DFT results

According to DFT (LDA), AsBi4P in Cm has a ΔE_f of 0.13 eV per atom.
According to WC, hexagonal TiMoInC in #186 has a calculated band gap E_g of 0.00 eV.
At the DFT-PBEsol level, monoclinic MgZn3S4 in #12 (in the unit cell of MgCd3S4) (remark: without LO-TO splitting) shows a highest optical phonon frequency at Γ of 278 1/cm.
According to DFT-HSE06, cubic Ba4Zr3PbO12 in #229 has a calculated band gap E_g of 3.99 eV.
At the DFT-PBEsol level, trigonal CsRb3Na2P2 in #156 shows a ΔE_f of -0.24 eV per atom.
At the PBEsol+DMFT level, orthorhombic vanadium dioxide in #58 (in the unit cell of MnO2) shows a maximum dynamically screened moment of a d shell in the paramagnetic state of 0.650 Bohr magnetons, a max. instantaneous d moment of 1.566 Bohr magnetons and a QP mass enhancement of 2.064.
At the r2SCAN+D3(BJ) level, monoclinic RhScBr6 in #5 (remark: doubtful) shows an orientationally averaged effective hole mass (harmonic average) of 2.402 m_0.
According to vdW-DF3-opt1, cubic MoAl in #227 (remark: doubtful) has a mean Fermi speed of 4.557 10⁵ m/s.
At the DD-RSH-CAM level, orthorhombic BaAlGaSe4 in #40 (+3% uniaxial deformation along [001]) shows a calculated band gap E_g of 3.93 eV.
At the DFT-PBEsol level, tetragonal HfTiNbN3 in #107 shows a DOS within ~0.2 eV of E_F of 0.393 states/eV per atom, a Voigt–Reuss–Hill shear modulus of 156.8 GPa, a modulus of elasticity (Hill average) of 397.0 GPa, a c11 of 511.6 GPa, a c12 of 277.7 GPa and a c13 of 118.4 GPa.
According to DFT-PBEsol, tetragonal Sr3CaZn2 in #123 has a DOS within ~0.2 eV of E_F of 0.814 states/eV per atom, a Voigt–Reuss–Hill shear modulus of 15.62 GPa, a modulus of elasticity (Hill average) of 37.81 GPa, a c11 of 46.38 GPa, a c12 of 8.02 GPa and a c13 of 12.91 GPa.
At the DFT-r2SCAN level, orthorhombic germanium(IV) sulfide in #43 (-0.8% uniaxial deformation along [010]) shows a calculated direct gap E_g,dir of 2.871 eV.
According to BEEF-vdW, TiTaAlC in P63mc has a DOS within ~0.2 eV of E_F of 0.352 states/eV per atom.
At the PET-OMat-S (machine-learned potential) level, tetragonal Ba2SrCaCu in #123 shows a lowest zone-center optical phonon frequency (negative if imaginary) of 35.28 1/cm.
According to PET-OMat-S (machine-learned potential), rhombohedral GaAlN2 in #166 (+1.6% uniaxial deformation along [11-20]) has an average lattice thermal conductivity at 300 K of 11.34 W/m-K, a lattice contribution to the thermal conductivity normal to the c axis at 300 K of 11.59 W/m-K, a κ_L along the c axis at 300 K of 10.85 W/m-K and a Tr(κ_L)/3 at 300 K with zero isotopic mass variance of 11.39 W/m-K.
According to DFT-PBEsol, rhombohedral Ni4Au in #166 (under an applied pressure of 8 GPa) has a magnetic moment per atom of 0.47 Bohr magnetons per atom.
At the DFT-PBEsol level, tetragonal PdPtNi2Ge2 in #99 shows a ΔE_f of -0.47 eV per atom.
According to DFT (LDA), tetragonal ZnAlGaSe4 in #82 has a c33 of 74.59 GPa, a c44 of 39.37 GPa, a maximum phonon frequency at Γ (simulation cell) of 374.9 1/cm, a mixing energy relative to ZnAl2Se4 and ZnGa2Se4 in the I-4 structure of 1.819 meV atom⁻¹, a ν_H of 0.253 and a polycrystalline P-wave velocity of 4.123 km s⁻¹.
According to r2SCAN+D3(BJ), trigonal In2AlP2As in #156 ((0001)-plane biaxial strain: +1%) has a calculated direct gap E_g,dir of 1.377 eV.
At the DFT-PBEsol level, wurtzite cadmium(II) oxide in #186 ((10-10)-plane biaxial strain: +3%) shows a lowest zone-center optical phonon frequency (negative if imaginary) of 50.73 1/cm.
According to DFT-r2SCAN, cubic Zr2MoPt in #225 has a ρ of 10.75 g cm⁻³, an average nearest-neighbor distance of 2.875 Å, an a of 6.639 Å and a mean distance between the platinum site and the 8 closest atoms of 2.875 Å.
According to DFT-r2SCAN, Ga7As2Sb5 in R3m has a ρ of 5.455 g cm⁻³, an average nearest-neighbor distance of 2.566 Å, an a of 4.250 Å, a unit cell dimension c of 72.77 Å and a mean distance between the gallium site and the 4 closest atoms of 2.602 Å.
According to SG4, hexagonal Ni3InSn2 in #191 (remark: without LO-TO splitting) has a highest optical phonon frequency at Γ of 258 1/cm.
According to WC, PdCuSbO in P4/nmm (on the lattice of PdCuAsO) has a DOS within ~0.2 eV of E_F of 0.409 states/eV per atom.
According to MACE-MPA-0 (machine-learned potential), rhombohedral Sn2Pb2SSe3 in #160 has a Voigt–Reuss–Hill shear modulus of 18.22 GPa, a modulus of elasticity (Hill average) of 48.18 GPa, a c11 of 68.96 GPa, a c12 of 31.01 GPa, a c13 of 36.91 GPa and a c33 of 58.76 GPa.
At the SOGGA level, tetragonal PtCu3Al4 in #123 shows a DOS within ~0.2 eV of E_F of 0.260 states/eV per atom.
At the PET-MAD-S 1.6 (machine-learned potential) level, orthorhombic Ba2Cd2Au4ZnCu in #21 shows a K_0 of 60 GPa.
According to DFT-HSE06, monoclinic CsKCd2AsP in #12 (remark: doubtful: it includes the strain energy of another functional's geometry) has a mixing energy relative to CsKCd2P2 and CsKCd2As2 in the P-3m1 structure of 1.698 meV atom⁻¹.
At the DFT-HSE06 level, orthorhombic CaMgSeS in #38 (-2.4% uniaxial deformation along [010]) shows a lowest zone-center optical phonon frequency (negative if imaginary) of -123.5 1/cm.
At the DFT-PBEsol level, Cu2GaBSe4 in I-4 shows an average volume per atom of 19.0 Å³/atom.
At the DFT-HSE06 level, cubic PdSn2 in #225 (+3% [001] uniaxial strain, lateral dimensions fixed) shows a lowest zone-center optical phonon frequency (negative if imaginary) of 110.5 1/cm.
According to DFT-HSE06, cubic barium metal in #229 ((001)-plane biaxial strain: +1.5%) has an average volume per atom of 67.7 Å³/atom. Experiment gives unstrained Ba (Im-3m) a volume of 63.44 Å³/atom (300 K, diffraction).